Simulation summary

PBE+U predicts that Mn₃Cs₂SiF₁₂ [R3̄m, No. 166] has a largest single-site spin moment (m_max) of 4.680 μ_B.
PBE+U predicts that Ag5CrO4 [Pmn21] has a largest single-site spin moment (m_max) of 2.030 μ_B.
r²SCAN gives MoNiSr₂O₆ [I4/m, No. 87] a largest single-site spin moment (m_max) of 1.671 μ_B. When it is measured, the ordered moment is 1.88 μB (for Ni, 20 K, neutron powder diffraction).
GGA-PBE predicts that FePtSi [Fdd2] has a largest single-site spin moment (m_max) of 2.200 μ_B.
SCAN gives Li₃SbNi₂O₆ [C2/m, No. 12] (C2/m atomic arrangement with 56% mixed pairs) a largest single-site spin moment (m_max) of 1.657 μ_B. Experimentally, Li3SbNi2O6 (C2/m) has an ordered moment of 1.62 μB (for Ni, low-temperature neutron powder diffraction).
PBE+U gives Bi2MnO2F5 [P-1] a largest single-site spin moment (m_max) of 3.870 μ_B.
r²SCAN predicts that InSbNi2O6 [R3] has a largest single-site spin moment (m_max) of 1.650 μ_B. Measurements on it find an ordered moment of 1.89 μB (trigonal corundum-related Ni3TeO6 type, for Ni, 1.7 K, neutron powder diffraction).
GGA-PBE gives Cu₉V₃Lu₂P₇ [Pm, No. 6] a largest single-site spin moment (m_max) of 1.240 μ_B.
GGA-PBE predicts that FeCoGeSi [P21] has a largest single-site spin moment (m_max) of 0.802 μ_B.
GGA-PBEsol gives Hf₂NiFeO₆ [R3, No. 146] ((0001) plane strained biaxially by +4.5%) a largest single-site spin moment (m_max) of 3.660 μ_B and a mean in-plane normal stress in the tension-positive convention of 14.84 GPa.
SCAN gives NbMnO₄ [Cmmm, No. 65] (remark: not the ground state) a largest single-site spin moment (m_max) of 3.644 μ_B.
GGA-PBEsol predicts that MnGeO₃ ilmenite (-2.4% uniaxial deformation along [0001]) (remark: doubtful: differences from other cells or methods may come from unequal k-meshes, smearings or other settings) has a largest single-site spin moment (m_max) of 3.944 μ_B. In the lab, unstrained MnGeO3 (R-3) shows an ordered moment of 4.6 μB (for Mn, 4.2 K, time-of-flight neutron powder diffraction).
PBE+U gives Ga₆Au₂Gd₂Si₃ [I4mm, No. 107] a largest single-site spin moment (m_max) of 6.930 μ_B.
r²SCAN gives FeRuTi₂O₆ [R3, No. 146] a largest single-site spin moment (m_max) of 3.676 μ_B.
HSE gives an atomically thin sheet of FeCrBr₆ a largest single-site spin moment (m_max) of 3.986 μ_B.
HSE predicts that TaRuSr₂O₆ [P4/mmm, No. 123] has a largest single-site spin moment (m_max) of 0.822 μ_B.
PBE+U gives CrV₃O₆ [C2, No. 5] a largest single-site spin moment (m_max) of 2.940 μ_B.
rev-vdW-DF2 predicts that MnBi2Se2Te2 [R3m] has a largest single-site spin moment (m_max) of 4.200 μ_B.
PBE+U gives VHfO₄ [Cmmm, No. 65] a largest single-site spin moment (m_max) of 1.032 μ_B.
r²SCAN gives Cr₃MgO₇ [R3̄, No. 148] a largest single-site spin moment (m_max) of 2.240 μ_B.
r²SCAN predicts that Cr4Sb2O9 [Pbam] has a largest single-site spin moment (m_max) of 2.970 μ_B.
HSEsol gives ordered MnS₀.₅Te₀.₅ [P3m1, No. 156] (remark: not the ground state) a largest single-site spin moment (m_max) of 4.540 μ_B.
PBE+U predicts that Ga₄Ni₂O₉ [Pbam, No. 55] has a largest single-site spin moment (m_max) of 1.650 μ_B.
r²SCAN gives CoRuSr₃O₇ [I4mm, No. 107] a largest single-site spin moment (m_max) of 2.750 μ_B.